Simulation summary

potassium triselenide (Cmc21)
functional: DFT-PBE
V/N: 31.9 Å3/atom
experiment: volume 30.89 Å³/atom (diffraction)

CrMn3Sb4 (P2/m)
functional: DFT-r2SCAN
density ρ: 6.72 g/cm3
energy relative to the most stable decomposition products: 3 meV atom⁻¹
cohesive energy (E_coh): 3.13 eV per atom
Fermi-level density of states: 0.38 per eV per atom